Computed values

Q: What does PET-OMat-S (machine-learned potential) give for cubic Sc3BBi in Pm-3m?
A: The cell volume per atom is 20.6 Å³/atom.

Q: What does DFT (LDA) give for beta-Ge3N4?
A: The cell volume per atom is 12.3 Å³/atom.

Q: What does DFT-PBE give for rhombohedral GaScY2N4 in R-3m?
A: The cell volume per atom is 12.7 Å³/atom.

Q: What does PET-MAD-S 1.6 (machine-learned potential) give for monoclinic Nb2Ta2CN3 in Cm (uniaxial strain ε = +1.5% along [100])?
A: The cell volume per atom is 11.0 Å³/atom.

Q: What does LAK give for zinc-blende CdO ((001) in-plane biaxial strain of -1.5%)?
A: The cell volume per atom is 17.1 Å³/atom.
In the lab, unstrained CdO (Fm-3m) shows a volume of 12.95 Å³/atom (diffraction).

Q: What does rigid-ion Morse (force field) give for orthorhombic TiSi3O8 in Immm?
A: The cell volume per atom is 8.9 Å³/atom.

Task: estimate the PET-OMat-S (machine-learned potential) result for rock-salt SmO.
Answer: cell volume per atom 15.2 Å³/atom
When it is measured, the volume is 15.52 Å³/atom (diffraction).

Task: estimate the SevenNet-0 (machine-learned potential) result for trigonal AlIn2Sb2As in P3m1.
Answer: cell volume per atom 32.1 Å³/atom